Computed values

crystal	symmetry	system	functional	remark	work function Φ [eV]	lab value
hcp Y	P63/mmc	(11-20) surface, 9.0 Å film	LDA	-	3.23	Y (P63/mmc): work function = 3.1 eV (photoelectric measurement)
Hf2CSi	Pmn21	(100) surface, 6.4 Å film	PBEsol	-	4.14	-
CdO	-	(001) thin film, with a thickness of about 7 Å	PBE	doubtful	4.89	-
CuSnO2	P4mm	sheet, 3 layers	PBE+D3(BJ)	doubtful: the k-mesh, or the interpolation on it, may be too coarse	5.04	-
Fe₂AlSi(110) surface	Fm-3m, no. 225	3.9 Å thick film	LDA	doubtful	5.00	-
CuAgTi₂(110) surface	P4mm, no. 99	8.9 Å thick film	PBE	-	4.31	-
Pt₃Sc₂Si₂	-	(010) thin film, thickness ≈ 9 Å, Hf substituted for the outermost Sc	PBE	-	4.21	-
Au₂Sc(100) surface	I4/mmm, no. 139	5.3 Å thick film	PBE	-	3.54	-